DFT results

* Sc2Re3Os (space group P63/mmc): r2SCAN mean atomic volume 16.9 Å^3/atom
* Cs2SnBi2 (space group P4_2/mcm): HSE06 mean atomic volume 51.1 Å^3/atom
* CsBe2(BO3)F2 (space group R32): HSE06 enthalpy of formation -2.95 eV atom⁻¹
* ZnAl2Te4 (space group Fd-3m): HSE06 with spin-orbit coupling calculated energy gap 0.94 eV
* α-TiO (space group C2/m): r2SCAN mean atomic volume 10.7 Å^3/atom; vs measured: volume = 10.80 Å³/atom (diffraction)
* SrZn2 (space group P63/mmc): r2SCAN mean atomic volume 22.2 Å^3/atom; vs measured: SrZn2 (Imma): volume = 24.28 Å³/atom (diffraction)
* TlAgS (space group Cmcm): r²SCAN+rVV10 D_calc 7.60 g cm⁻³, energy relative to the most stable decomposition products 51 meV/atom, cohesive energy (E_coh) 3.10 eV atom⁻¹
* Cs2O (space group Pnma): r²SCAN+rVV10 D_calc 4.83 g cm⁻³, energy relative to the most stable decomposition products 36 meV/atom, cohesive energy (E_coh) 2.63 eV atom⁻¹; vs measured: Cs2O (R-3m): density = 4.68 g/cm³, cohesive energy = 179 kcal/mol (298 K)
* Mn4Co4N (space group P4/mmm): r2SCAN (remark: the magnetic order is undecided) maximum local magnetic moment 3.18 μ_B, saturation magnetization 1.27 T, magnitude of the spin polarisation of the Fermi-level density of states 57 %, energy by which FM order is favored over the best competing order -1 meV per magnetic atom
* Li2B4O7 (space group C2): PBE D_calc 2.91 g cm⁻³, energy relative to the most stable decomposition products 83 meV/atom, cohesive energy (E_coh) 6.19 eV atom⁻¹; vs measured: Li2B4O7 (I41cd): density = 2.44 g/cm³ (single crystal)
* Rb2Te2 (space group I4/mmm): r²SCAN+rVV10 enthalpy of formation -0.99 eV atom⁻¹
* PbFeBr4 (space group C2/m): r²SCAN+rVV10 enthalpy of formation -0.82 eV atom⁻¹
* CeIr2ZnSi (space group P4/nmm): PBE enthalpy of formation -0.85 eV atom⁻¹
* elpasolite Cs2NaLaBr6 (space group Fm-3m): r²SCAN+rVV10 D_calc 4.00 g cm⁻³, energy relative to the most stable decomposition products 24 meV/atom, cohesive energy (E_coh) 3.69 eV atom⁻¹; vs measured: Cs2NaLaBr6 (elpasolite): density = 3.93 g/cm³ (single crystal, Ce-doped)
* NH4VCl3 (space group P-43m): r²SCAN+rVV10 maximum local magnetic moment 2.45 μ_B, saturation magnetization 0.00 T, energy by which FM order is favored over the best competing order -70 meV per magnetic atom
* Cd2P3I (space group C2/c): HSE06 calculated energy gap 1.79 eV; vs measured: band gap = 1.74 eV (powder)
* CaCd2ZnPo4 (space group I-42m): r²SCAN+rVV10 calculated energy gap 0.59 eV
* Tl2MnPt3S6 (space group P-3m1): r2SCAN net magnetization 0.00 μB per atom
* Pt5SnSi (space group P4/mmm): r2SCAN elastic shear modulus 77.5 GPa, Young's modulus 209 GPa
* Li3CaVN3 (space group C2/m), start: r²SCAN: GW (G₀W₀@r²SCAN) calculated energy gap 0.92 eV
* CoMnMoO6 (space group P-421m): r²SCAN+rVV10 maximum local magnetic moment 2.46 μ_B, saturation magnetization 0.00 T, energy by which FM order is favored over the best competing order -19 meV per magnetic atom
* NH4Br2 (space group P4/nmm): r²SCAN+rVV10 mean atomic volume 15.4 Å^3/atom
* Li5Ti3O8 (space group F222): r2SCAN net magnetization 0.00 μB per atom
* LuPb3 (space group Pmma): r2SCAN enthalpy of formation -0.21 eV atom⁻¹
* xenotime-type ScAsO4: r²SCAN+rVV10 calculated energy gap 4.71 eV
* Mn5O8 (space group C2/m): PBE+U mean atomic volume 11.1 Å^3/atom; vs measured: volume = 10.42 Å³/atom (diffraction)
* MnHfO3 (space group Pnma): r²SCAN+U enthalpy of formation -3.09 eV atom⁻¹
* ilmenite NiTiO3 (space group R-3): r²SCAN+rVV10 maximum local magnetic moment 1.62 μ_B, saturation magnetization 0.00 T, energy by which FM order is favored over the best competing order -5 meV per magnetic atom; vs measured: ordered moment = 2.2 μB (trigonal, for Ni, 4.2 K), saturation moment per atom = 0.446 μB (in a saturating field, 1.5 K, pulsed-field magnetisation)
* CsKH2 (space group P4/nmm): r²SCAN+rVV10 enthalpy of formation -0.24 eV atom⁻¹
* Na2CuF5 (space group P4/m): r2SCAN mean atomic volume 14.5 Å^3/atom
* LiSn2P2 (space group R-3m): rev-vdW-DF2 enthalpy of formation -0.26 eV atom⁻¹
* CsRb2YF6 (space group R3): r2SCAN net magnetization 0.00 μB per atom